Simulation summary

Calculations on sulphohalite (ClFNa6O8S2) with SevenNet-l3i5 (machine-learned potential) yield a volume of 14.7 Å^3/atom. In experiments on it, the volume is 14.19 Å³/atom (diffraction).
With DFT (LDA), we obtain for Cl2Cu2Se in Pmmm a volume of 21.5 Å^3/atom.
Calculations on Ba2TaTiO6 (barium tantalum titanium oxide) in Fm-3m with DFT-PBE yield a volume of 13.6 Å^3/atom.
With MACE-MPA-0 (machine-learned potential), we obtain for BaHgO2 (barium mercury oxide) in P3_121 a volume of 23.8 Å^3/atom. Experimentally, BaHgO2 (P6322) has a volume of 20.59 Å³/atom (diffraction).